Within r²SCAN, Al$_5$Nb (R$\bar{3}$c) is found to have a bulk modulus of 118 GPa.

CaCo$_2$Ru$_3$Sb$_6$Ta$_2$TiV$_2$ (P3m1) was studied in GGA-PBEsol, where its bulk modulus equals 126 GPa.

AsCd$_2$In$_6$P$_9$Sn$_2$ (P1) was studied in r2SCAN+rVV10, where its net magnetic moment equals 0.0 μB/atom.

Within r²SCAN, Al$_2$As$_4$SiZn (I$\bar{4}$2m) is found to have a formation energy of -0.4 eV/atom.

Within r2SCAN, of the electrons alone, at long wavelengths, SrB2O4 (P21/c) is found to have a birefringence of 0.012 and a refractive index of 1.703. Experimentally, SrB2O4 (Pbcn) has a refractive index of 1.66 (powder, at 589 nm, greatest principal value, grain immersion).

Within HSE, anatase-type zirconia is found to have a theoretical band gap of 5.5 eV. When ZrO2 (phase not stated) is measured, the band gap is 5.6 eV (nominal reported gap).

Within r²SCAN, Mg3GaN3 (R3m) is found to have a formation energy of -0.8 eV/atom.

Within r2SCAN+D4, W2Mo2P3Te2 (R3m) is found to have a formation energy of -0.4 eV/atom.

HgNSi (P$\bar{3}$m1) was studied in r2SCAN+rVV10, where its net magnetic moment equals 0.0 μB/atom.

Within r2SCAN+rVV10, DyGaSb$_2$ (C222$_1$) is found to have a volume of 25 Å³/atom.

RhTc (Pmma) was studied in r²SCAN, where its formation energy equals -0.2 eV/atom.

Within HSE, As$_2$F$_7$HfPr$_3$ (P6$_3$/mmc) (remark: 4f levels left out) is found to have a theoretical band gap of 0.6 eV.

Within r²SCAN, the (01-12) surface of W3N2 (R-3m) is found to have a surface energy of 2.6 J/m2.

Ca5Sm2Ir (R-3m) was studied in r²SCAN (remark: 4f moments left out), where its net magnetic moment equals 0.0 μB/atom.

Ge$_2$Sn$_{17}$ (P1) was studied in r²SCAN, where its volume equals 35 Å³/atom.

Within r2SCAN+U with independent particles and r2SCAN+U's gap, where absorption reaches 1 per μm, CaCu$_3$O$_4$ (Pm$\bar{3}$n) (remark: by direct transitions alone, 0.42 eV above the indirect gap) is found to have a photon energy at which absorption reaches 1 per μm of 1.25 eV.

AsCdIn$_3$Se$_4$ (P3m1) was studied in HSE, where its complexity factor of the electrons in HSE06 equals 0.9, its electron mass in HSE06, in the lightest direction equals 0.09 mₑ, its electron mass in HSE06, in the heaviest direction equals 0.12 mₑ, its least vertical distance from the electrons' band to the next, near its edge, in HSE06 equals 1.25 eV, its assured complexity factor of the electrons in HSE06 equals 0.9 and its assured density-of-states mass of the electrons in HSE06 equals 0.09 mₑ.

trifluorosulfonium tetrafluoroborate (P2$_1$3) was studied in r2SCAN+rVV10, where its volume equals 13 Å³/atom. Experimentally, (SF3)(BF4) (Pnma) has a volume of 13.77 Å³/atom (diffraction).

distrontium cerate (Pbam) was studied in r²SCAN, where its formation energy equals -3.3 eV/atom.

Within r2SCAN+rVV10, a (101)-oriented AlLiSiTe$_4$ surface (Pm) (remark: may be polar) is found to have a surface energy of 0.4 J/m2.

SrAg2Sn2 (I4/mmm) was studied in r²SCAN, where its volume equals 26 Å³/atom. As measured, it has a volume of 25.58 Å³/atom (diffraction).

zirconium vanadate (C2/c) was studied in r²SCAN (remark: with a line 81% as strong at 1001 cm⁻¹), where its strongest Raman line between 700 and 1400 cm⁻¹ equals 794 cm⁻¹.

Within r²SCAN, Ag$_2$O$_3$Pd (Cm) is found to have a net magnetic moment of 0.0 μB/atom.

Within r2SCAN+rVV10, the (210) surface of SnGeSbP (P4mm) is found to have a work function of 4.7 eV.

Within r²SCAN, ordered In$_{0.5}$Al$_{0.5}$F$_3$ (P312) is found to have a bulk modulus of 73 GPa.

MnPtSi (F-43m) was studied in r²SCAN, where its volume equals 16 Å³/atom.

a (10$\bar{1}$1)-oriented BeLiP surface (R3m) was studied in r2SCAN+rVV10, where its surface energy equals 0.8 J/m2.

Within r2SCAN with independent particles and HSE06's gap, at 589 nm, gallium monoxide (Pbca) is found to have a birefringence at 589 nm, if that lies below the direct gap of 0.180 and a refractive index at 589 nm, if that lies below the direct gap of 2.06.

Within r²SCAN, the (110) surface of NaPb2ReO6 (Pa-3) (remark: perhaps lowered by a distortion) is found to have a surface energy of 0.3 J/m2.

Ba$_2$O$_6$PtTi (Fm$\bar{3}$m) was studied in r²SCAN, where its formation energy equals -2.6 eV/atom.

O$_6$Sn$_2$Zr (Pmn2$_1$) was studied in r²SCAN, where its theoretical least direct gap equals 2.38 eV.

The (100) surface of GdTaON2 (Pna21) was studied in r²SCAN, where its surface energy equals 1.5 J/m2.